Computed values

compound & symmetry & system & experiment & method & volume per atom [Å³/atom] \\
\hline
BaSn$_{2}$AsN & P$\bar{1}$, #2 & - & - & DFT (r2SCAN) & 33.6 \\
MnAuNbS$_{4}$ & Cm, #8 & - & - & r²SCAN+rVV10 & 17.9 \\
C20H18O2N4 & P-1 & - & - & HSE06+D3 & 9.9 \\
SrO$_{2}$ & C2, #5 & - & SrO2 (I4/mmm): volume = 13.76 Å³/atom (diffraction) & DFT (r2SCAN) & 15.4 \\
Mg19SiO2N10 & P63/mmc & - & - & DFT (r2SCAN) & 12.8 \\
Ba$_{2}$AgTaO$_{5}$ & P2$_{1}$/m, #11 & - & - & DFT (r2SCAN) & 17.2 \\
La$_{2}$MgNiO$_{5}$ & P2$_{1}$/m, #11 & - & - & r²SCAN+U & 13.5 \\
SrCa3Pb2Sn2Po6Te2 & Fmmm & - & - & r²SCAN+rVV10 & 34.9 \\
CoRu & P6$_{3}$/mmc, #194 & - & - & DFT (r2SCAN) & 12.4 \\
Sc$_{4}$GeS$_{3}$ & I4/mmm, #139 & - & - & DFT (r2SCAN) & 18.6 \\
La2CuTiO6 & C2/c & - & - & hybrid DFT (HSE06) & 12.7 \\
Y$_{3}$Nb$_{5}$S$_{13}$ & C2/m, #12 & non-spin-polarized & - & r²SCAN+rVV10 & 19.2 \\
V4CrRh & P63/mmc & - & - & DFT (r2SCAN) & 13.2 \\
Ni$_{15}$S$_{32}$ & R$\bar{3}$, #148 & - & - & DFT (r2SCAN) & 15.5 \\
Zr$_{5}$B$_{3}$ & Cmcm, #63 & - & - & DFT (r2SCAN) & 16.0 \\
Ta$_{2}$RuAu & Pmm2, #25 & - & - & DFT (r2SCAN) & 16.7 \\
Ca5GeP2 & P21/m & - & - & DFT (r2SCAN) & 26.6 \\
Al2TiO4 & Fd-3m & - & - & r²SCAN+U & 10.2 \\
V$_{3}$Cr$_{5}$Ag$_{2}$ & P4/nmm, #129 & - & - & DFT (r2SCAN) & 14.0 \\
Ti$_{2}$WCo$_{9}$ & P$\bar{3}$m1, #164 & - & - & DFT (r2SCAN) & 11.4 \\
VAl$_{3}$C$_{3}$ & P6$_{3}$/mmc, #194 & - & - & DFT (r2SCAN) & 10.8 \\
MoSe$_{4}$ & P$\bar{1}$, #2 & - & - & r²SCAN+rVV10 & 24.3 \\
Na2Se2O7 & P-1 & - & - & hybrid DFT (HSE06) & 14.8 \\
GdAlO$_{2}$ & R$\bar{3}$m, #166 & - & - & DFT (r2SCAN) & 16.0 \\
Y$_{2}$Nb$_{2}$O$_{7}$ & Fd$\bar{3}$m, #227 & - & - & DFT (r2SCAN) & 12.5 \\
PtSi2O6 & P42/mnm & - & - & DFT (r2SCAN) & 8.8 \\
FeRu$_{4}$AlB$_{2}$ & P$\bar{6}$m2, #187 & - & - & DFT (r2SCAN) & 11.8 \\
MgNi$_{3}$P$_{2}$ & Pmmn, #59 & - & - & DFT (r2SCAN) & 12.5 \\
Ti2TcAl & Fm-3m & - & - & DFT (r2SCAN) & 15.3 \\
Ba$_{2}$SnMo$_{2}$N$_{4}$ & P1, #1 & - & - & DFT (r2SCAN) & 20.6 \\
AgAuCF6 & P-1 & - & - & r²SCAN+rVV10 & 13.7 \\
Ga2TiO5 & Cmcm & - & - & DFT (r2SCAN) & 11.1 \\